DFT results

According to GGA-PBE, Bi1 O4 P1 (I4_1/a) has a theoretical bandgap energy of 3.56 eV. Measurements on Bi1 O4 P1 (P21/c) find an optical gap of 3.8 eV (from a Tauc plot for an indirect gap, at an unstated temperature, by diffuse reflectance, on a powder).
At the GW (G0W0 from r2SCAN) level, Be1 Mg1 O8 S2 (C2) shows a theoretical bandgap energy of 10.11 eV.
According to HSE, Ca1 P3 (P-1) has a theoretical minimum direct energy gap of 0.30 eV.
According to r2SCAN+U, Cs1 Fe1 O2 (I-42d) has an energy relative to competing phases of -107 meV atom⁻¹.
At the r2SCAN+rVV10 level, H3 K1 O5 S1 (P2_1/c) shows a density of 2.38 g cm⁻³, an energy relative to competing phases of 19 meV atom⁻¹ and a crystal binding energy relative to isolated atoms of 4.02 eV atom⁻¹.
At the GGA-PBE level, S6 Sn2 Te1 (P-31m) shows a density of 3.63 g cm⁻³, an energy relative to competing phases of 33 meV atom⁻¹ and a crystal binding energy relative to isolated atoms of 3.24 eV atom⁻¹.
According to GGA-PBE, B1 Cu1 S2 (P2_1/c) has a heat of formation of -0.22 eV atom⁻¹.
At the HSE level, tetragonal BiOI (P4/nmm) shows a theoretical minimum direct energy gap of 2.62 eV. Experimentally, BiOI (P4/nmm) has a smallest direct gap of 1.94 eV (298 K, optical absorption).